Relaxed structures from a DFT study of Sb on C's site in Si2CN4 (Aea2)

They can include metastable forms and reference structures, such as a clean host or a free molecule. Learned potentials proposed many of the starting structures, and made any amorphous part.

A periodic cell (C11N48SbSi24, charge -3), relaxed in r2SCAN with forces of up to 0.17 eV/Å left:
84
Lattice="10.9346 0 0 5.4673 -6.963 -7.2743 5.4673 6.963 -7.2743" pbc="T T T"
C 16.407 -0.035 -14.339
Sb 10.884 -0.128 -12.871
C 19.625 0.075 -12.169
N 19.261 -1.16 -11.899
N 18.905 1.114 -11.856
N 14.123 -1.176 -11.73
C 13.823 0.001 -11.724
N 13.621 1.184 -11.612
Si 14.119 4.035 -9.806
Si 13.115 -4.205 -9.742
Si 7.689 -4.118 -9.692
Si 15.869 -2.898 -9.689
Si 10.414 -2.838 -9.739
Si 11.405 2.8 -9.723
Si 16.875 2.782 -9.717
Si 8.681 4.154 -9.719
N 10.943 -1.249 -9.462
C 16.425 -0.067 -9.453
C 10.959 -0.04 -9.493
N 16.258 -1.267 -9.417
N 16.588 1.126 -9.398
N 10.991 1.166 -9.444
N 11.599 -3.858 -8.98
N 14.333 -3.247 -8.971
N 8.888 -3.093 -8.971
N 12.91 3.121 -8.959
N 7.448 3.223 -8.963
N 15.619 3.717 -9.013
N 17.081 -3.87 -8.928
N 10.184 3.751 -8.946
Si 15.783 4.32 -7.359
Si 11.442 -4.177 -7.291
Si 14.144 -2.875 -7.297
Si 8.818 -2.61 -7.312
Si 13.117 2.79 -7.287
Si 7.594 2.939 -7.277
Si 10.393 4.116 -7.279
N 16.029 5.938 -7.342
Si 6.101 -4.012 -7.193
N 8.85 -0.907 -7.244
N 13.671 -1.258 -7.104
C 13.57 -0.056 -7.101
C 8.383 0.198 -7.124
N 10.877 5.723 -7.067
N 10.989 -5.794 -7.03
N 13.455 1.141 -7.045
N 7.951 1.311 -6.953
N 12.956 -3.862 -6.55
N 10.268 -3.167 -6.557
N 6.094 3.29 -6.556
N 7.498 -3.251 -6.513
N 15.656 -3.134 -6.549
N 11.576 3.1 -6.529
N 14.314 3.728 -6.539
N 8.86 3.866 -6.523
N 6.394 -5.375 -6.26
Si 7.454 -4.331 -5.076
Si 13.124 -4.269 -4.853
Si 4.86 -2.81 -4.854
Si 5.965 2.861 -4.912
Si 14.163 4.218 -4.883
Si 10.323 -2.921 -4.848
Si 11.486 2.741 -4.841
Si 8.756 4.154 -4.825
C 5.423 0.021 -4.676
N 5.677 1.199 -4.697
N 10.678 -1.266 -4.554
N 5.167 -1.155 -4.605
C 10.937 -0.091 -4.596
N 11.203 1.09 -4.588
N 8.802 -3.306 -4.183
N 11.58 -3.854 -4.122
N 6.086 -3.738 -4.084
N 3.337 -3.148 -4.117
N 7.482 3.215 -4.127
N 12.973 3.173 -4.097
N 4.737 3.727 -4.104
N 10.237 3.653 -4.081
N 8.19 -1.282 -2.346
C 8.127 -0.083 -2.318
N 8.03 1.127 -2.27
C 2.793 0.034 -2.181
N 2.711 1.238 -2.177
N 2.923 -1.164 -2.145

A periodic cell (C23N96SbSi48, charge +1), relaxed in r2SCAN:
168
Lattice="0 -13.9259 0 0 0 -14.5487 10.9346 -6.963 -7.2743" pbc="T T T"
N 10.22 -16.812 -21.053
Si 7.67 -18.08 -19.395
Si 8.78 -9.78 -19.41
Si 10.366 -16.677 -19.342
N 8.408 -8.153 -19.188
C 8.233 -6.96 -19.178
N 8.061 -5.769 -19.117
N 10.75 -15.11 -18.883
N 7.538 -10.737 -18.665
N 10.292 -10.14 -18.664
N 8.854 -17.088 -18.635
Si 8.703 -16.748 -16.956
Si 7.695 -11.108 -16.987
Si 4.921 -9.845 -16.977
Si 10.429 -9.778 -16.982
Si 6.01 -4.204 -16.972
N 8.299 -15.135 -16.659
C 8.178 -13.936 -16.723
N 8.048 -12.737 -16.725
N 5.152 -8.196 -16.685
N 10.789 -8.154 -16.717
C 5.408 -7.016 -16.73
N 5.648 -5.835 -16.717
N 7.514 -17.756 -16.218
N 10.229 -17.095 -16.225
N 6.182 -10.749 -16.227
N 3.436 -10.348 -16.227
N 8.913 -10.146 -16.231
N 4.798 -3.223 -16.219
Si 10.393 -16.73 -14.556
Si 3.248 -9.863 -14.576
Si 8.754 -9.774 -14.558
Si 7.67 -18.078 -14.538
Si 4.941 -16.761 -14.545
Si 6.022 -11.115 -14.55
Si 0.422 -10.895 -14.544
Si 2.273 -4.227 -14.547
N 2.839 -8.231 -14.431
C 2.826 -7.025 -14.444
N 2.826 -5.818 -14.418
N 5.287 -15.127 -14.312
N 10.782 -15.114 -14.28
C 5.486 -13.938 -14.326
N 5.675 -12.748 -14.29
N 8.392 -8.149 -14.293
C 8.221 -6.956 -14.296
N 0.418 -1.571 -14.336
N 8.053 -5.764 -14.228
N 6.155 -17.716 -13.792
N 8.875 -17.079 -13.809
N 1.984 -10.759 -13.812
N 7.527 -10.724 -13.794
N 4.762 -10.18 -13.811
N 10.268 -10.131 -13.799
N 0.718 -4.093 -13.775
N 3.425 -3.194 -13.789
Si 8.71 -16.692 -12.147
Si 2.156 -11.107 -12.133
Si 7.69 -11.05 -12.111
Si 4.91 -9.776 -12.144
Si 10.447 -9.775 -12.132
Si 0.574 -4.213 -12.062
Si 5.988 -4.129 -12.117
Si 3.271 -2.808 -12.121
N 2.889 -15.114 -11.855
N 8.318 -15.063 -11.905
C 2.708 -13.924 -11.899
C 8.219 -13.861 -11.88
N 2.528 -12.732 -11.889
N 5.263 -8.137 -11.915
C 5.437 -6.943 -11.903
N 8.126 -12.658 -11.796
N 10.921 -8.17 -11.832
N 5.618 -5.752 -11.828
C 0.006 -6.96 -11.64
N 0.197 -5.774 -11.576
N 7.507 -17.672 -11.38
N 10.23 -17.059 -11.394
N 0.644 -10.747 -11.388
N 6.16 -10.702 -11.384
N 3.396 -10.145 -11.392
N 8.901 -10.029 -11.373
N 2.084 -3.793 -11.357
N 4.79 -3.14 -11.37
Si 7.625 -18.027 -9.713
Si 4.932 -16.678 -9.699
Si 10.335 -16.693 -9.724
Si 0.507 -11.102 -9.704
Si 6.01 -11.035 -9.705
Si 3.24 -9.769 -9.715
Si 8.824 -9.74 -9.684
Si 2.237 -4.131 -9.677
N 5.297 -15.047 -9.45
C 0.001 -13.921 -9.467
C 5.528 -13.863 -9.46
N 2.876 -8.14 -9.464
C 8.309 -6.92 -9.464
N 7.892 -5.808 -9.532
N 10.501 -15.05 -9.427
N 0.147 -12.725 -9.427
N 5.776 -12.682 -9.411
C 2.762 -6.94 -9.45
N 2.657 -5.739 -9.374
N 8.88 -8.009 -9.279
N 2.023 -10.731 -8.957
N 7.498 -10.542 -8.953
N 10.261 -10.318 -8.951
N 4.753 -10.128 -8.953
N 0.709 -3.78 -8.953
N 6.139 -17.666 -8.945
N 8.869 -17.15 -8.934
N 3.427 -3.118 -8.944
Si 8.667 -16.67 -7.274
Si 2.18 -11.106 -7.284
Si 7.685 -11.031 -7.303
Si 10.517 -10.009 -7.271
Si 4.915 -9.769 -7.272
Si 0.545 -4.145 -7.284
Si 5.997 -4.127 -7.27
Si 3.271 -2.799 -7.263
C 8.109 -13.871 -7.169
N 8.081 -12.666 -7.161
N 10.526 -19.335 -7.057
N 8.125 -15.077 -7.14
C 2.717 -13.924 -7.019
N 2.535 -12.733 -7.025
N 5.262 -8.139 -7.008
C 0.001 -6.956 -7.043
C 5.448 -6.947 -7.048
N 0.154 -5.762 -7.016
N 5.644 -5.759 -7.036
N 2.896 -15.114 -6.941
N 7.513 -17.699 -6.516
N 0.668 -10.747 -6.524
N 6.174 -10.706 -6.535
N 3.408 -10.16 -6.518
N 8.955 -10.142 -6.539
N 2.063 -3.797 -6.536
N 4.784 -3.168 -6.518
Si 0.489 -11.11 -4.859
Si 6.023 -11.109 -4.867
Si 2.228 -4.191 -4.875
Si 4.952 -16.757 -4.842
Si 3.244 -9.834 -4.835
C 5.5 -13.943 -4.625
N 0.015 -12.718 -4.575
N 5.669 -12.748 -4.636
C 2.717 -7.022 -4.612
N 2.625 -5.819 -4.641
C 0.001 0 -4.617
N 5.328 -15.135 -4.549
N 2.802 -8.226 -4.522
N 6.15 -17.75 -4.097
N 2.033 -10.857 -4.1
N 4.775 -10.181 -4.107
N 0.706 -3.83 -4.123
N 3.431 -3.211 -4.105
Si 0.603 -4.203 -2.455
Si 2.114 -11.154 -2.412
Si 3.311 -2.865 -2.436
N 3.05 -15.085 -2.246
C 2.632 -13.973 -2.192
C 0.005 -6.968 -2.193
N 0.445 -5.849 -2.171
N 2.058 -12.884 -2.016
N 0.675 -10.585 -1.675
N 2.067 -3.747 -1.658
Sb 0.002 -0.007 -0.727

A periodic cell (C23N96SbSi48, charge -1), relaxed in r2SCAN:
168
Lattice="0 -13.9259 0 0 0 -14.5487 10.9346 -6.963 -7.2743" pbc="T T T"
N 10.781 -8.364 -21.279
N 10.241 -16.875 -21.094
Si 7.663 -18.16 -19.395
Si 10.356 -16.695 -19.395
Si 8.745 -9.855 -19.434
N 8.334 -8.237 -19.168
C 8.171 -7.045 -19.161
N 7.962 -5.859 -19.073
N 10.579 -15.074 -18.966
N 8.868 -17.176 -18.652
N 7.509 -10.798 -18.654
N 10.241 -10.235 -18.658
Si 8.712 -16.786 -16.986
Si 7.677 -11.138 -16.982
Si 4.969 -9.771 -16.995
Si 10.405 -9.797 -17.009
Si 5.978 -4.149 -16.971
N 5.422 -8.164 -16.753
N 10.754 -8.156 -16.784
C 5.495 -6.962 -16.75
N 8.312 -15.163 -16.718
C 8.184 -13.964 -16.741
N 8.049 -12.766 -16.7
N 5.574 -5.761 -16.684
N 7.498 -17.747 -16.225
N 10.229 -17.127 -16.23
N 6.161 -10.763 -16.236
N 8.899 -10.165 -16.236
N 3.447 -10.058 -16.239
N 4.78 -3.15 -16.228
Si 10.385 -16.752 -14.562
Si 4.937 -16.712 -14.552
Si 6.007 -11.093 -14.556
Si 8.746 -9.794 -14.565
Si 3.315 -9.684 -14.563
Si 2.233 -4.088 -14.557
Si 7.647 -18.083 -14.549
Si 0.526 -10.983 -14.509
C 2.942 -6.844 -14.384
N 2.857 -5.644 -14.384
N 5.385 -15.105 -14.298
N 10.753 -15.118 -14.309
C 5.498 -13.906 -14.313
N 5.624 -12.71 -14.267
N 8.373 -8.166 -14.303
N 3.072 -8.037 -14.332
C 8.193 -6.974 -14.316
N 8.014 -5.783 -14.266
N 0.154 -12.5 -14.006
N 6.133 -17.713 -13.804
N 8.874 -17.119 -13.808
N 7.529 -10.756 -13.811
N 2.058 -10.537 -13.8
N 4.812 -10.107 -13.808
N 10.258 -10.146 -13.807
N 0.69 -3.99 -13.819
N 3.404 -3.057 -13.802
Si 2.19 -11.025 -12.167
Si 8.721 -16.759 -12.133
Si 7.669 -11.118 -12.135
Si 4.946 -9.765 -12.127
Si 10.402 -9.787 -12.129
Si 0.578 -4.186 -12.122
Si 5.978 -4.133 -12.127
Si 3.27 -2.721 -12.118
N 8.324 -15.139 -11.879
C 8.176 -13.943 -11.9
C 2.764 -13.837 -11.896
N 8.026 -12.748 -11.864
N 2.609 -12.644 -11.925
N 10.759 -8.152 -11.872
N 5.358 -8.148 -11.855
C 5.465 -6.948 -11.885
N 5.579 -5.749 -11.852
N 2.966 -15.024 -11.789
C 0 -6.961 -11.743
N 0.358 -5.811 -11.707
N 7.506 -17.73 -11.389
N 10.239 -17.1 -11.385
N 6.155 -10.751 -11.388
N 0.694 -10.651 -11.386
N 8.892 -10.166 -11.383
N 3.428 -10.088 -11.38
N 2.065 -3.71 -11.377
N 4.784 -3.146 -11.377
Si 7.656 -18.122 -9.718
Si 4.956 -16.741 -9.697
Si 10.383 -16.738 -9.703
Si 0.53 -11.091 -9.737
Si 5.969 -11.121 -9.718
Si 8.711 -9.856 -9.695
Si 3.26 -9.752 -9.707
Si 2.221 -4.104 -9.713
N 10.602 -15.078 -9.456
C 5.441 -13.93 -9.473
C 10.93 -13.917 -9.477
N 0.187 -12.734 -9.516
N 5.519 -12.727 -9.47
N 8.233 -8.244 -9.459
C 8.08 -7.049 -9.521
C 2.753 -6.926 -9.467
N 7.938 -5.851 -9.511
C 0.003 0 -9.548
N 5.358 -15.129 -9.411
N 2.891 -8.124 -9.421
N 2.621 -5.728 -9.448
N 6.153 -17.741 -8.955
N 8.894 -17.203 -8.954
N 7.491 -10.832 -8.962
N 2.037 -10.724 -8.963
N 4.776 -10.126 -8.962
N 0.706 -3.763 -8.955
N 10.212 -10.223 -8.949
N 3.435 -3.145 -8.95
Sb 10.928 -20.874 -8.013
Si 8.698 -16.787 -7.286
Si 7.627 -11.198 -7.283
Si 2.188 -11.095 -7.291
Si 4.929 -9.799 -7.281
Si 5.999 -4.177 -7.278
Si 0.549 -4.138 -7.286
Si 3.286 -2.807 -7.274
Si 10.405 -9.882 -7.231
N 8.055 -15.236 -7.133
C 8 -14.034 -7.108
C 0.001 -6.963 -7.061
N 2.923 -15.106 -6.993
C 2.743 -13.914 -7.042
N 7.904 -12.838 -7.03
N 2.562 -12.723 -7.028
N 5.318 -8.183 -6.99
C 5.444 -6.986 -7.038
N 0.183 -5.771 -7.03
N 5.56 -5.787 -7.025
N 7.53 -17.822 -6.529
N 6.123 -10.788 -6.535
N 0.677 -10.742 -6.533
N 8.872 -10.323 -6.524
N 3.405 -10.131 -6.539
N 2.06 -3.771 -6.531
N 4.798 -3.183 -6.529
Si 4.956 -16.755 -4.855
Si 0.532 -11.095 -4.853
Si 5.991 -11.126 -4.853
Si 3.268 -9.768 -4.864
Si 2.211 -4.125 -4.854
N 5.358 -15.139 -4.588
C 0 -13.922 -4.622
C 5.472 -13.94 -4.61
N 0.177 -12.729 -4.589
N 5.581 -12.741 -4.568
N 2.919 -8.136 -4.594
C 2.761 -6.941 -4.625
N 2.606 -5.747 -4.598
N 6.147 -17.742 -4.102
N 2.042 -10.714 -4.11
N 4.781 -10.139 -4.117
N 0.695 -3.779 -4.107
N 3.429 -3.156 -4.113
Si 2.22 -11.026 -2.422
Si 0.549 -4.135 -2.424
Si 3.28 -2.761 -2.443
N 3.008 -15.031 -2.233
C 2.85 -13.835 -2.245
N 2.678 -12.643 -2.187
N 0.323 -5.794 -2.174
N 0.723 -10.642 -1.676
N 2.04 -3.677 -1.678

A periodic cell (C23N96SbSi48, charge -3), relaxed in r2SCAN:
168
Lattice="0 -13.9259 0 0 0 -14.5487 10.9346 -6.963 -7.2743" pbc="T T T"
N 10.2 -16.898 -21.098
C 8.671 -6.846 -19.475
Si 7.685 -18.165 -19.381
Si 10.324 -16.669 -19.384
Si 8.78 -9.636 -19.445
C 10.918 -13.883 -19.083
N 8.445 -8.068 -19.075
N 10.599 -15.042 -19.031
N 8.018 -5.802 -19.021
N 8.809 -17.038 -18.653
N 7.54 -10.684 -18.697
N 10.25 -10.187 -18.651
Si 8.688 -16.723 -16.981
Si 7.711 -11.065 -17.04
Si 4.985 -9.771 -17.04
Si 10.431 -9.772 -17.012
Si 5.978 -4.16 -16.992
N 5.449 -8.158 -16.886
C 8.207 -13.901 -16.753
N 8.108 -12.7 -16.795
C 5.519 -6.96 -16.802
N 10.856 -8.159 -16.713
N 8.306 -15.1 -16.64
N 5.56 -5.762 -16.639
N 6.188 -10.746 -16.266
N 3.465 -10.065 -16.269
N 7.48 -17.7 -16.225
N 10.203 -17.095 -16.221
N 8.92 -10.123 -16.239
N 4.773 -3.157 -16.238
Si 7.645 -18.072 -14.564
Si 4.931 -16.734 -14.562
Si 10.374 -16.749 -14.556
Si 6.037 -11.102 -14.589
Si 8.76 -9.778 -14.572
Si 3.392 -9.599 -14.597
N 3.468 -7.911 -14.559
Si 0.617 -10.859 -14.478
Si 2.188 -4.079 -14.545
C 3.046 -6.793 -14.422
N 5.404 -15.131 -14.303
N 10.752 -15.122 -14.272
C 5.54 -13.934 -14.348
C 10.927 -13.929 -14.312
N 5.702 -12.741 -14.336
N 8.395 -8.151 -14.279
C 8.217 -6.96 -14.325
N 8.048 -5.767 -14.296
N 2.678 -5.662 -14.244
N 0.083 -1.256 -14.042
N 6.126 -17.738 -13.815
N 8.86 -17.102 -13.801
N 7.55 -10.751 -13.827
N 2.065 -10.214 -13.794
N 4.831 -10.162 -13.833
N 10.268 -10.141 -13.809
N 0.655 -3.891 -13.835
N 3.406 -3.084 -13.812
N 0.795 -12.256 -13.562
Si 1.925 -11.295 -12.376
Si 8.712 -16.751 -12.127
Si 7.669 -11.099 -12.145
Si 4.861 -9.862 -12.134
Si 10.409 -9.788 -12.129
Si 5.98 -4.194 -12.143
Si 0.544 -4.134 -12.149
Si 3.274 -2.776 -12.125
N 8.36 -15.121 -11.854
C 8.209 -13.925 -11.904
N 8.066 -12.73 -11.897
N 5.272 -8.215 -11.861
N 10.777 -8.155 -11.874
C 5.455 -7.026 -11.913
N 5.647 -5.83 -11.911
N 3.045 -15.089 -11.767
C 2.798 -13.905 -11.778
N 0.301 -5.762 -11.773
N 2.633 -12.716 -11.673
N 7.488 -17.709 -11.396
N 10.23 -17.11 -11.377
N 6.15 -10.78 -11.403
N 0.628 -10.638 -11.363
N 3.363 -10.24 -11.441
N 8.891 -10.143 -11.391
N 2.057 -3.744 -11.39
N 4.777 -3.23 -11.382
Si 3.224 -9.853 -9.805
Si 7.649 -18.085 -9.723
Si 4.933 -16.775 -9.714
Si 10.378 -16.746 -9.693
Si 0.492 -11.079 -9.738
Si 5.994 -11.125 -9.725
Si 8.743 -9.797 -9.699
Si 2.209 -4.167 -9.732
N 7.943 -5.805 -9.59
N 5.311 -15.15 -9.454
C 5.478 -13.956 -9.487
C 0.007 -13.918 -9.499
C 10.917 -13.912 -9.474
N 5.66 -12.766 -9.457
N 0.116 -12.716 -9.469
N 2.874 -8.194 -9.522
N 8.317 -8.179 -9.463
C 2.735 -6.998 -9.534
C 8.146 -6.989 -9.541
N 2.605 -5.793 -9.479
N 10.7 -15.1 -9.449
N 6.148 -17.728 -8.953
N 8.864 -17.133 -8.964
N 7.508 -10.761 -8.977
N 2.001 -10.748 -8.959
N 4.743 -10.186 -8.992
N 10.245 -10.125 -8.952
N 0.702 -3.799 -8.961
N 3.423 -3.204 -8.957
Si 8.669 -16.724 -7.288
Si 2.171 -11.106 -7.3
Si 7.688 -11.083 -7.288
Si 4.91 -9.803 -7.324
Si 5.999 -4.157 -7.27
Si 0.546 -4.146 -7.291
Si 3.27 -2.83 -7.289
N 8.111 -15.129 -7.151
Si 10.451 -9.667 -7.232
C 2.708 -13.932 -7.065
C 8.084 -13.924 -7.113
N 5.256 -8.167 -7.083
C 5.43 -6.974 -7.079
N 2.885 -15.125 -7.049
N 2.53 -12.741 -7.018
N 8.032 -12.722 -7.026
N 0.168 -5.774 -7.011
N 5.579 -5.778 -7.036
Sb 10.082 -6.503 -6.737
N 6.142 -10.746 -6.571
N 8.887 -10.128 -6.561
N 7.498 -17.73 -6.525
N 0.664 -10.746 -6.525
N 3.401 -10.159 -6.548
N 2.054 -3.791 -6.529
N 4.778 -3.177 -6.532
Si 4.947 -16.744 -4.854
Si 6.047 -11.085 -4.89
Si 3.27 -9.793 -4.873
Si 0.529 -11.098 -4.844
Si 2.208 -4.136 -4.848
N 5.311 -15.109 -4.612
C 0.009 -13.924 -4.612
C 5.508 -13.918 -4.644
N 0.179 -12.731 -4.575
N 5.703 -12.729 -4.618
N 2.92 -8.152 -4.625
C 2.759 -6.957 -4.631
N 2.596 -5.762 -4.583
N 6.134 -17.729 -4.111
N 2.037 -10.72 -4.093
N 4.783 -10.173 -4.149
N 0.691 -3.786 -4.104
N 3.413 -3.149 -4.113
Si 2.216 -11.051 -2.399
Si 0.525 -4.113 -2.409
Si 3.263 -2.779 -2.434
N 2.926 -15.066 -2.2
C 2.756 -13.873 -2.187
N 0.2 -5.765 -2.181
N 2.614 -12.675 -2.148
N 0.688 -10.702 -1.666
N 2.047 -3.742 -1.685

A periodic cell (C23N96SbSi48, charge -2, atomic moments summing to 0.5 μB), relaxed in r2SCAN with forces of up to 0.11 eV/Å left:
168
Lattice="0 -13.9259 0 0 0 -14.5487 10.9346 -6.963 -7.2743" pbc="T T T"
N 10.223 -17.04 -21.073
Sb 10.847 -20.682 -20.335
Si 7.623 -18.109 -19.367
Si 10.37 -16.712 -19.385
Si 8.712 -9.781 -19.43
C 10.854 -13.871 -19.157
N 10.588 -15.048 -19.1
N 8.209 -8.194 -19.096
C 8.009 -7.005 -19.083
N 7.764 -5.827 -18.983
N 7.523 -10.798 -18.679
N 10.228 -10.103 -18.661
N 8.857 -17.156 -18.636
Si 8.708 -16.78 -16.965
Si 7.679 -11.128 -16.999
Si 10.407 -9.771 -16.987
Si 4.988 -9.749 -17.032
Si 5.953 -4.131 -16.956
N 5.526 -8.146 -16.908
C 5.519 -6.945 -16.805
N 8.307 -15.152 -16.712
C 8.184 -13.954 -16.744
N 8.056 -12.754 -16.712
N 10.785 -8.158 -16.654
C 10.924 -6.958 -16.735
N 5.522 -5.744 -16.66
N 6.162 -10.758 -16.258
N 3.463 -9.983 -16.258
N 7.482 -17.735 -16.211
N 10.223 -17.12 -16.212
N 8.892 -10.155 -16.243
N 4.758 -3.136 -16.212
Si 5.998 -11.094 -14.576
Si 8.74 -9.808 -14.567
Si 3.408 -9.46 -14.591
N 3.592 -7.764 -14.594
Si 7.643 -18.096 -14.539
Si 10.387 -16.778 -14.54
Si 4.938 -16.713 -14.533
Si 0.739 -10.816 -14.46
Si 2.169 -4.008 -14.529
C 3.049 -6.7 -14.418
N 5.436 -15.118 -14.289
N 10.749 -15.145 -14.267
C 10.926 -13.953 -14.317
C 5.509 -13.914 -14.318
N 5.61 -12.715 -14.29
N 8.366 -8.183 -14.287
C 8.188 -6.992 -14.316
N 8.014 -5.799 -14.284
N 2.545 -5.626 -14.203
N 6.129 -17.737 -13.791
N 8.874 -17.142 -13.784
N 7.531 -10.786 -13.832
N 10.253 -10.166 -13.817
N 4.833 -10.097 -13.829
N 0.652 -3.7 -13.815
N 3.412 -3.051 -13.786
N 2.061 -9.962 -13.744
N 1.212 -12.215 -13.647
Si 2.078 -11.202 -12.359
Si 7.664 -11.146 -12.154
Si 0.517 -4.09 -12.164
Si 8.729 -16.789 -12.104
Si 4.9 -9.842 -12.126
Si 10.396 -9.807 -12.137
Si 5.989 -4.2 -12.117
Si 3.28 -2.747 -12.093
C 8.208 -13.968 -11.899
N 8.062 -12.773 -11.906
N 10.766 -8.175 -11.892
C 5.485 -7.028 -11.869
N 5.661 -5.832 -11.874
N 0.162 -5.725 -11.872
N 8.361 -15.163 -11.836
N 5.321 -8.218 -11.802
N 3.106 -15.056 -11.714
C 2.864 -13.862 -11.683
N 2.696 -12.676 -11.542
N 7.509 -17.757 -11.365
N 10.246 -17.139 -11.353
N 6.149 -10.815 -11.406
N 0.679 -10.661 -11.365
N 3.396 -10.211 -11.435
N 8.879 -10.177 -11.41
N 2.028 -3.721 -11.388
N 4.779 -3.243 -11.36
Si 3.242 -9.852 -9.786
Si 7.68 -18.114 -9.685
Si 4.942 -16.798 -9.692
Si 10.405 -16.757 -9.674
Si 5.992 -11.158 -9.726
Si 0.525 -11.095 -9.735
Si 8.717 -9.814 -9.729
Si 2.196 -4.171 -9.737
C 5.492 -13.987 -9.454
N 2.892 -8.199 -9.499
N 8.266 -8.198 -9.537
C 2.726 -7.007 -9.543
C 8.185 -6.999 -9.487
N 2.563 -5.807 -9.525
N 5.337 -15.183 -9.397
N 10.741 -15.115 -9.431
N 5.664 -12.795 -9.441
N 0.117 -12.722 -9.443
N 8.073 -5.8 -9.403
N 7.503 -10.783 -8.977
N 4.755 -10.206 -8.986
N 10.209 -10.159 -8.976
N 0.684 -3.805 -8.97
N 3.422 -3.232 -8.952
N 6.157 -17.769 -8.939
N 8.88 -17.121 -8.944
N 2.022 -10.753 -8.949
Si 8.71 -16.761 -7.264
Si 2.185 -11.126 -7.291
Si 7.703 -11.102 -7.296
Si 4.925 -9.832 -7.32
Si 10.422 -9.565 -7.323
N 10.857 -7.99 -7.325
Si 0.534 -4.166 -7.295
Si 5.993 -4.189 -7.262
Si 3.261 -2.851 -7.288
C 2.721 -13.952 -7.064
C 8.158 -13.94 -7.059
N 5.281 -8.196 -7.073
C 5.444 -7.003 -7.064
N 2.893 -15.146 -7.04
N 8.223 -15.147 -7.045
N 2.549 -12.76 -7.027
N 8.078 -12.736 -7.016
N 0.166 -5.797 -7.03
N 5.594 -5.808 -6.995
N 6.16 -10.772 -6.563
N 8.884 -10.096 -6.555
N 7.505 -17.763 -6.503
N 0.682 -10.765 -6.509
N 3.418 -10.178 -6.543
N 2.04 -3.805 -6.529
N 4.77 -3.21 -6.526
Si 4.909 -16.746 -4.855
Si 6.008 -11.123 -4.89
Si 3.277 -9.791 -4.873
Si 0.55 -11.121 -4.825
Si 2.193 -4.145 -4.845
C 5.448 -13.93 -4.652
N 5.279 -15.121 -4.63
N 0.215 -12.758 -4.561
N 5.614 -12.739 -4.617
N 2.931 -8.151 -4.637
C 2.764 -6.958 -4.639
N 2.604 -5.764 -4.589
C 0.021 -0.021 -4.611
N 6.117 -17.683 -4.078
N 2.055 -10.716 -4.085
N 4.795 -10.155 -4.142
N 0.677 -3.804 -4.106
N 3.395 -3.155 -4.101
Si 2.252 -11.028 -2.388
Si 0.519 -4.123 -2.411
Si 3.248 -2.752 -2.425
N 2.945 -15.036 -2.207
C 2.812 -13.837 -2.195
N 2.729 -12.634 -2.162
C 0.019 -6.963 -2.184
N 0.237 -5.778 -2.163
N 2.029 -3.705 -1.674
N 0.72 -10.717 -1.647
